Calculated properties

DFT (r2SCAN) predicts that tetragonal Mg-Y-Sc-Ni compound MgYScNi2 [I-4m2] (remark: without LO-TO splitting) has a highest phonon wavenumber at q = 0 (without LO–TO splitting) of 335 cm^-1.

DFT (r2SCAN) gives PoO2 [Fm-3m] (+1% biaxial strain in the (001) plane) (remark: without LO-TO splitting) a highest phonon wavenumber at q = 0 (without LO–TO splitting) of 467 cm^-1.

PET-OMat-S (machine-learned potential) gives rhombohedral Mg-Ag-Zn compound Mg2AgZn3 [R-3m] (remark: without LO-TO splitting) a highest phonon wavenumber at q = 0 (without LO–TO splitting) of 264 cm^-1.

SevenNet-0 (machine-learned potential) predicts that LaCu [Cmcm] (remark: doubtful: it relaxed to a cell whose proportions differ from the given one's by over 8%; without LO-TO splitting) has a highest phonon wavenumber at q = 0 (without LO–TO splitting) of 103 cm^-1.

r²SCAN+D3(BJ) predicts that rhombohedral Se [R-3] (at 2 GPa) (remark: without LO-TO splitting) has a highest phonon wavenumber at q = 0 (without LO–TO splitting) of 240 cm^-1. Experiment gives Se (trigonal, P3121) at ambient pressure a highest zone-centre phonon of 237 cm⁻¹ (A1 mode, Raman scattering).

DFT-PBEsol predicts that rhombohedral MgSnBr6 (magnesium tin bromide) [R-3] (remark: without LO-TO splitting) has a highest phonon wavenumber at q = 0 (without LO–TO splitting) of 226 cm^-1.

DFT (r2SCAN) predicts that tetragonal SrAg2S2 (strontium silver sulfide) [I41/amd] ([110] axis strained uniaxially by +2%) (remark: without LO-TO splitting) has a highest phonon wavenumber at q = 0 (without LO–TO splitting) of 340 cm^-1.

DFT-PBEsol predicts that tetragonal In-Sn-Pb compound In2SnPb [I-4m2] (+2% uniaxial deformation along [010], cell otherwise fixed) (remark: without LO-TO splitting) has a highest phonon wavenumber at q = 0 (without LO–TO splitting) of 100 cm^-1.

DFT (r2SCAN) predicts that ZnIn3PTe4 [P1] (remark: without LO-TO splitting) has a highest phonon wavenumber at q = 0 (without LO–TO splitting) of 316 cm^-1.

DFT-PBEsol predicts that tetragonal SrTiO3 (under +3.6% shear between [110] and [001]) (remark: without LO-TO splitting) has a highest phonon wavenumber at q = 0 (without LO–TO splitting) of 818 cm^-1. As measured, unstrained SrTiO3 (cubic perovskite, Pm-3m) has a highest zone-centre phonon of 544 cm⁻¹ (single crystal, 300 K, infrared ellipsometry).

PET-MAD-S 1.6 (machine-learned potential) gives rhombohedral Al4 As7 In4 N1 [R3m] (remark: without LO-TO splitting) a highest phonon wavenumber at q = 0 (without LO–TO splitting) of 711 cm^-1.

vdW-DF2 predicts that Ba2LaBiO6 [Fm-3m] (remark: without LO-TO splitting) has a highest phonon wavenumber at q = 0 (without LO–TO splitting) of 628 cm^-1.